Computed values

DFT (PBEsol) run on Ba3Al2Sn2 [Immm] finished: mean atomic volume = 34.5 Å^3/atom; vs experiment: volume 35.41 Å³/atom (diffraction)
r2SCAN meta-GGA run on Ca4CeN4 [C2/m] finished: net magnetic moment μ = 0.00 Bohr magnetons per atom
HSE06+D3 run on MgTeO₄ [P2/c] finished: ΔHf = -1.72 eV/atom
r2SCAN meta-GGA run on KSrNb₂O₆ [P4/mmm] finished: decomposition energy (negative if stable) = -19 meV atom⁻¹, total DOS at the Fermi energy = 0.19 per eV per atom
HSE06 hybrid DFT run on Er₂Si₂O₇ [P2₁/c] (remark: 4f levels left out) finished: computed direct band gap = 6.78 eV
HSE06 hybrid DFT run on LiGaPo₂ [I4̄2d] finished: computed direct band gap = 1.39 eV, computed Eg (with SOC) = 0.51 eV
r2SCAN meta-GGA run on ZrNbB3 [Cmcm] finished: compression modulus = 257 GPa
r2SCAN+rVV10 run on HfGeSe3 [Pnma], (102) surface finished: surface energy σ = 0.22 J m-2
HSE06 hybrid DFT run on Ba₂Cu₂ZrS₅ [C2/m] finished: computed direct band gap = 1.18 eV
DFT (PBEsol) run on Y₂MgGe₂ [P4/mbm] finished: mean atomic volume = 21.7 Å^3/atom
DD-RSH-CAM with spin-orbit coupling run on SrThP₂ [P6₃/mmc] finished: computed VBM–CBM gap = 0.76 eV
the study of doping limits (r2SCAN+rVV10, against HSE06's band edges) run on Ag₂InGaTe₂Se₂ [C2] finished: n-type pinning energy below the CBM = 0.26 eV, p-type doping limit above the VBM = 0.10 eV
r2SCAN meta-GGA run on Ni31Ir [I4/mmm] finished: largest site-resolved magnetic moment = 0.86 Bohr magnetons, magnetic polarization J = 0.80 T, magnitude of the spin polarization at the Fermi level = 73 %, min(E_non-FM) − EFM = 40 meV per magnetic atom
r2SCAN meta-GGA run on CoPtO2 [R-3m] finished: shear modulus μ = 118 GPa, modulus of elasticity = 308 GPa
r2SCAN+rVV10 run on Tl₂Cu₂SnTe₄(1 2 0) surface [Fmm2] finished: surface energy σ = 0.39 J m-2
r2SCAN meta-GGA run on Cu2Au5In [P4/mmm] finished: specific surface energy of the easiest face in its most favourable termination = 0.81 J m-2, work function Φ for the most stable facet and termination = 4.46 eV